First-principles data

Crystal & Space group & System & Functional & Remark & Result & measured \\
\hline
Ti$_{2}$InN MAX phase & - & Sc dopant on an In site, 1 in every 8 substituted & optPBE-vdW & - & D(E) averaged from about 0.4 eV below to about 0.4 eV above E$_{F}$ 0.605 states/eV per atom & - \\
LaNi$_{3}$Si$_{2}$ & P6$_{3}$/mmc & - & SevenNet-l3i5 (machine-learned potential) & - & E$_{form}$ -0.68 eV/atom & - \\
Ca$_{2}$MgPt$_{4}$Al$_{3}$ & P$\bar{4}$m2 & neutral missing Ca atom, pure-element reservoirs, 40-atom supercell & rev-vdW-DF2 & doubtful: it includes the strain energy of another functional's geometry & E$_{form}$ 3.18 eV & - \\
In$_{4}$GaP$_{4}$As & Imm2 & - & r²SCAN+D3(BJ) & - & calculated E$_{g}$^dir 0.958 eV & - \\
Zr$_{2}$AuC & P2$_{1}$/m & neutral missing Au atom, 32-site supercell & HSE & - & D(E) averaged from about 0.4 eV below to about 0.4 eV above E$_{F}$ 0.428 states/eV per atom & - \\
(110)-oriented cubic Cs$_{2}$NaFeCl$_{6}$ surface & - & 14.5 Å slab & r²SCAN & - & calculated band gap 1.18 eV & bulk Cs2NaFeCl6 (cubic ordered double perovskite, Fm-3m): band gap 2.48 eV (single crystal, 90 K, optical absorption) \\
AgAuCdO$_{4}$ & P$\bar{1}$ & - & HSE & - & theoretical density 9.051 g/cc; average nearest-neighbour interatomic distance 2.042 Å; length of lattice vector a 5.928 Å; unit cell dimension b 5.930 Å; unit-cell parameter c 6.526 Å; average nearest-neighbor distance around Ag (CN = 4) 1.991 Å & - \\
In$_{2}$Ga$_{3}$Al$_{2}$Sb$_{7}$ & Imm2 & neutral interstitial Al, pure-element reservoirs, 28-atom supercell & r²SCAN & doubtful & E$_{form}$ 2.41 eV & - \\
Mo2AsP2 & Cm & - & PET-OMat-S (machine-learned potential) & - & E$_{form}$ -0.42 eV/atom & - \\
(001)-oriented SnO$_{2}$ surface & Pnma & 11.3 Å slab & HSE & - & calculated E$_{g}$^dir 3.300 eV & bulk SnO2 (rutile, P42/mnm): band gap 3.8 eV (powder, UV-vis-NIR diffuse reflectance) \\
La$_{2}$Au$_{4}$Ga$_{3}$Sb & P$\bar{4}$m2 & neutral Ga-on-Au antisite (site 2 of 3), 30-site supercell & HSE & - & D(E) averaged from about 0.4 eV below to about 0.4 eV above E$_{F}$ 0.355 states/eV per atom & - \\
CaAg$_{2}$In$_{5}$ & Immm & Li dopant on an Ag site, 1 in every 6 substituted & N12 & - & D(E) averaged from about 0.4 eV below to about 0.4 eV above E$_{F}$ 0.342 states/eV per atom & - \\
CaYPt$_{4}$Sn$_{2}$ & P$\bar{6}$m2 & - & r²SCAN & - & length of lattice vector a 4.532 Å; unit-cell parameter c 9.128 Å & - \\
Mg$_{2}$Zn$_{2}$SeTe$_{3}$ & P1 & Cu dopant on a Mg site (next to 1 Se and 3 Te), 1 in every 12 substituted & r²SCAN & - & length of lattice vector a 4.331 Å; unit cell dimension b 7.476 Å; unit-cell parameter c 7.602 Å; average nearest-neighbor distance at the 4-coordinate dopant site 2.555 Å; lattice volume change on a per-atom basis -1.200 % & - \\
BaAg3In4 & P4/mmm & Rb substituting for Ba, 1 in 4 & r²SCAN & - & D(E) averaged from about 0.4 eV below to about 0.4 eV above E$_{F}$ 0.410 states/eV per atom & - \\
Zr$_{6}$PtGe$_{2}$ & P31m & neutral missing Zr atom (11-fold site), 27-site supercell & GGA-PBEsol & - & D(E) averaged from about 0.4 eV below to about 0.4 eV above E$_{F}$ 1.009 states/eV per atom & - \\